## SrPt2Si2 (space group I4/mmm, No. 139)
r²SCAN results
enthalpy of formation: -0.91 eV per atom

## NaMgMn2O4 (space group P-1)
r²SCAN+U results
maximum local magnetic moment: 4.23 μB
saturation magnetic polarisation Js: 0.00 T
energetic preference for ferromagnetism over the lowest-lying alternative ordering: -27 meV per magnetic atom

## Tl2PbBr4 (space group I-42d)
HSE06 results
calculated minimum vertical gap between the valence and conduction bands: 3.29 eV

## LiNiCr(BO3)2 (space group R3, No. 146)
r²SCAN+U results
cell volume per atom: 8.6 Å^3/atom

## B2 ScZn
PBE results
enthalpy of formation: -0.38 eV per atom
experimental value: formation enthalpy -83 kJ/mol (298 K, high-temperature direct synthesis calorimetry)

## CeTa2B3 (space group Cmcm, No. 63)
PBE results
enthalpy of formation: -0.65 eV per atom

## cubic double perovskite Cs2BiAuBr6
r²SCAN results
cell volume per atom: 36.3 Å^3/atom

## Na2GeVO5 (space group P4/nmm, No. 129)
r²SCAN+U results
remark: the magnetic order is undecided
magnetic moment: 0.00 Bohr magnetons per atom

## Mn3Rh3GaSi2 (space group P-62m, No. 189)
PBE results
cell volume per atom: 14.3 Å^3/atom

## CdCoTc2O6 (space group R3, No. 146)
r²SCAN+U results
magnetic moment: 0.30 Bohr magnetons per atom

## CsHgCl (space group P63/mmc, No. 194)
r²SCAN results
cell volume per atom: 36.9 Å^3/atom

## YMn4Al8 (space group I4/mmm)
PBE results
magnetic moment: 0.00 Bohr magnetons per atom

## Li2ThN2 (space group P-3m1, No. 164)
HSE06+D3 results
cell volume per atom: 12.3 Å^3/atom
experimental value: Li2ThN2 (P-3): volume 13.11 Å³/atom (diffraction)

## Hf3Ge2 (space group P4/mbm)
PBE results
crystallographic density Dx: 11.89 g cm⁻³
signed distance to the hull of all other phases (positive above): -11 meV atom⁻¹
energy of cohesion: 6.03 eV per atom
density of states at the Fermi level: 0.71 per eV per atom

## Ag2FeGeSe4 (space group Pmn21)
r²SCAN results
crystallographic density Dx: 5.53 g cm⁻³
signed distance to the hull of all other phases (positive above): 16 meV atom⁻¹
energy of cohesion: 3.32 eV per atom

## ThFe4P12 (space group Im-3)
PBE results
magnetic moment: 0.00 Bohr magnetons per atom

## CuFeSiO4 (space group Imma, No. 74)
r²SCAN+U results
enthalpy of formation: -1.94 eV per atom

## BaMnFeOSe2 (space group P21/m, No. 11), transition: Néel
r²SCAN linear response results
θCW (linear response): -939 K
spin-wave bandwidth (linear response): 100 meV
magnon velocity from linear response: 37.8 km s⁻¹

## Fe4NiZnB4 (space group Pmm2)
r²SCAN results
shear modulus μ: 128 GPa
tensile modulus: 319 GPa

## KNi2Te3 (space group P-3m1, No. 164)
r²SCAN results
calculated band gap: 0.16 eV

## LiPtGe4 (space group I4/mcm), no spin
r²SCAN results
crystallographic density Dx: 8.18 g cm⁻³
energy of cohesion: 3.95 eV per atom
density of states at the Fermi level: 0.30 per eV per atom

## Cu3O4 (space group P21/c)
PBE results
enthalpy of formation: -0.48 eV per atom

## NaMn2SbTe (space group I41md)
r²SCAN results
crystallographic density Dx: 4.57 g cm⁻³
energy of cohesion: 3.00 eV per atom

## Cu7Mn2O8 (space group P-1, No. 2)
r²SCAN results
maximum local magnetic moment: 3.11 μB
saturation magnetic polarisation Js: 0.00 T
energetic preference for ferromagnetism over the lowest-lying alternative ordering: -34 meV per magnetic atom

## Mo3TeSe3 (space group R-3, No. 148)
a Pourbaix diagram (r²SCAN+rVV10, with tabulated energies of ions and oxides) results
proportion of atoms other than O and H forming aqueous or gaseous species at 0 V and pH 0: 21 %
Pilling–Bedworth ratio for the O-containing solids formed at pH 0 and 0 V: 0.0

## CuScS2 (space group R3m, No. 160)
r²SCAN results
calculated band gap: 0.82 eV
experimental value: CuScS2 (P3m1): band gap 1.8 eV (optical absorption)

## PdAu2I2Cl2 (space group P-1, No. 2)
HSE06 results
calculated minimum vertical gap between the valence and conduction bands: 2.13 eV

## CaAuP (space group P63/mmc, No. 194)
linear response in PBEsol results
dimensionless e-ph coupling constant: 0.17

## K3BiV2O8 (space group P-3m1, No. 164)
r²SCAN results
magnetic moment: 0.00 Bohr magnetons per atom

## Ba3(BO3)P (space group R3m, No. 160)
G0W0 with the Bethe-Salpeter equation (from r²SCAN) results
remark: estimated for the indirect exciton, with the direct one at 2.19 eV
calculated optical gap E_opt from G_0W_0 plus the Bethe-Salpeter equation: 2.01 eV

## Fe2V2MoO11 (space group P3, No. 143)
r²SCAN+U results
enthalpy of formation: -2.00 eV per atom

## Ni7Be3Zn2 (space group P4/mmm, No. 123)
r²SCAN results
signed distance to the hull of all other phases (positive above): 22 meV atom⁻¹
density of states at the Fermi level: 0.48 per eV per atom